Compound & Symmetry & System & Method & Result & lab value \\
\hline
CdSbP & R3m & - & hybrid DFT (HSE06) & volume 24 Å³/atom & - \\
ordered Ta0.5Nb0.5N & Pmm2 & (2+2) SL & hybrid DFT (HSE06) & calculated band gap 0.0 eV & - \\
Mn2FePb3 & Cmmm & - & PET-OMat-S (machine-learned potential) & energy of formation 0.3 eV/atom & - \\
AgAlGaS3Br & Pm & (2+2) SL & DFT (PBEsol) & mean electron mass 0.26 m_e & - \\
NbVSe4 & R3m & (1+1) SL & optB88-vdW & density of states within about 0.4 eV of the Fermi level 0.523 states/eV per atom; spin polarisation near the Fermi level -19.50 %; largest spin moment on one atom 0.843 μB & - \\
Ba2SbSnAs & P2_1/m & - & SevenNet-0 (machine-learned potential) & volume 40 Å³/atom & - \\
VPdPt & Pmmn & (2+2) SL & HSEsol+SOC & volume 14 Å³/atom & - \\
W2BC2 & Imm2 & - & PET-MAD-S 1.6 (machine-learned potential) & energy of formation 0.4 eV/atom & - \\
GeSSe & C2/m & - & PET-OMat-S+D3(BJ) (machine-learned potential) & volume 27 Å³/atom & - \\
chalcopyrite ZnSiAs2 & - & - & DFT (PBEsol) & volume 21 Å³/atom & - \\
B2 HfRh & - & - & DFT (PBEsol) & lattice constant a 3.240 Å; density 13.74 g/cm³; mean distance to the nearest neighbour 2.806 Å; mean distance from Rh to its 8 nearest neighbours 2.806 Å & a = 3.227 Å (experimental value quoted from Pearson's Handbook) \\
LaScPd2Ga2 & P-3m1 & - & PET-OMAD-S (machine-learned potential) & bulk modulus 90 GPa & - \\